Computed values

TiCr3Se6 [R3, no. 146] by DFT (PBEsol) → total magnetic moment per atom 0.20 Bohr magnetons per atom
Fe3PtNi2 [P4/mmm, no. 123] by LDA (VWN) → DOS within ~0.2 eV of E_F 0.739 states/eV per atom, spin polarization around the Fermi energy -51.25 %, maximum site-projected spin moment 2.673 Bohr magnetons
rubidium magnesium fluoride (RbMgF3) [Pm-3m, no. 221] by DFT (PBE) → electron effective mass m* 0.47 m0
InGa6P2Sb5 [R3m, no. 160] by DFT-LDA → ΔE_f -0.14 eV/atom
titanium dibromide (TiBr2), nanosheet, +2.4% uniaxial strain along a shortest lattice vector, other dimensions held by DFT (r2SCAN) (remark: doubtful: the gap is so narrow that the bands may be inverted) → electron effective mass m* 1.82 m0
tellurium (Te) [Pm-3m, no. 221] by PBE+D3(BJ) → average volume per atom 31.3 Å^3/atom [experiment: Te (P3121): volume 33.94 Å³/atom (diffraction)]
TiZrC2 [P4/mmm] by DFT (PBE) → DOS within ~0.2 eV of E_F 0.156 states/eV per atom, mean carrier speed at the Fermi energy 4.834 10⁵ m/s, shear modulus (VRH average) 165.2 GPa, E_Hill 399.5 GPa, elastic stiffness constant C11 442.8 GPa, elastic stiffness constant C12 133.4 GPa
BiSbGa2Te6 [Pm, no. 6], -2.25% uniaxial strain along [010], other dimensions held by PBE+D3(BJ) → average nearest-neighbour interatomic distance 2.872 Å, shortest bond length from Te to its first coordination sphere 2.765 Å, longest Te bond length in the first coordination shell 3.180 Å
Zr2PtNi [Amm2, no. 38], +0.75% biaxial strain in the (001) plane by DFT (PBEsol) → lattice parameter a 4.167 Å, unit-cell edge length b 3.395 Å, c lattice constant 10.01 Å, crystal density 10.23 g/cm^3, average nearest-neighbour interatomic distance 2.695 Å, shortest bond length from Ni to its first coordination sphere 2.668 Å
KLaSn2O6 [P4/mmm] by WC → computed lowest direct bandgap 1.382 eV
Cu2AgIn [F-43m, no. 216] by vdW-DF-C09 → average volume per atom 15.2 Å^3/atom
TiWC [P3m1, no. 156], +1% biaxial strain in the (10-10) plane by DFT (r2SCAN) → DOS within ~0.2 eV of E_F 0.232 states/eV per atom, mean carrier speed at the Fermi energy 2.366 10⁵ m/s, strain energy per atom 3.569 meV per atom, ⟨σ_∥⟩ (tension positive) 4.689 GPa